{"compound": "RbNi2S2", "space_group": "I4/mmm", "method": "r2SCAN meta-GGA", "volume [Å³/atom]": 19.1}
{"compound": "tetragonal GdZr4C5", "space_group": "P4/nmm", "method": "r2SCAN meta-GGA", "volume [Å³/atom]": 13.7}
{"compound": "triclinic FeO(OH) (iron(III) oxyhydroxide)", "space_group": "P1", "measured": "FeO(OH) (Cmc21): volume = 9.31 Å³/atom (diffraction)", "method": "r2SCAN meta-GGA", "volume [Å³/atom]": 9.2}
{"compound": "NaMn2FeO6", "space_group": "Pmmn", "method": "r2SCAN meta-GGA", "volume [Å³/atom]": 9.5}
{"compound": "Fe4SiP3", "space_group": "Pm", "method": "r2SCAN meta-GGA", "volume [Å³/atom]": 11.4}
{"compound": "RbPt2Te3", "space_group": "R-3m", "method": "DFT (PBE)", "volume [Å³/atom]": 33.2}
{"compound": "orthorhombic TiSnF8", "space_group": "Pmn21", "method": "r2SCAN+rVV10", "volume [Å³/atom]": 12.8}
{"compound": "monoclinic KFeGeO4", "space_group": "Cc", "method": "r2SCAN+U", "volume [Å³/atom]": 16.1}